VOBr (Pmmn): theory against experiment

### Density
| source | value | notes |
|---|---|---|
| r2SCAN+U | 4.32 g/cm³ | calculated |
| r2SCAN+rVV10 | 4.54 g/cm³ | calculated |
| r2SCAN+D3(BJ) | 4.527 g/cm³ | calculated |
| GGA-PBE | 3.96 g/cm³ | calculated |
| r²SCAN | 4.36 g/cm³ | calculated |
| PBE+D3(BJ) | 4.59 g/cm³ | calculated |
| r2SCAN+U+rVV10 | 4.51 g/cm³ | calculated |
| measured | 4.53 g/cm³ | X-ray density |

### Volume
| source | value | notes |
|---|---|---|
| PBE+D3(BJ) | 17.7 Å³/atom | calculated |
| r2SCAN+D3(BJ)-ATM | 18.11 Å³/atom | calculated |
| r2SCAN+D3(BJ) | 17.95 Å³/atom | calculated |
| rVV10 | 18.15 Å³/atom | calculated |
| r²SCAN | 18.65 Å³/atom | calculated |
| r2SCAN+rVV10 | 17.89 Å³/atom | calculated |
| GGA-PBE | 20.51 Å³/atom | calculated |
| r2SCAN+U | 18.8 Å³/atom | calculated |
| r2SCAN+U+rVV10 | 18.03 Å³/atom | calculated |
| measured | 17.92 Å³/atom | diffraction |